Computed values

- ZrTiBa2O6 (P4/mmm): PBEsol calculated electronic band gap 2.25 eV; vs measured: ZrTiBa2O6 (alloy, Pm-3m): band gap 3.3 eV (diffuse reflectance)
- MoWS2Se2 (P-6m2): r2SCAN calculated electronic band gap 0.93 eV; vs measured: MoWS2Se2 (alloy, P63/mmc): optical gap 1.74 eV (nanostructure, UV-Vis absorbance)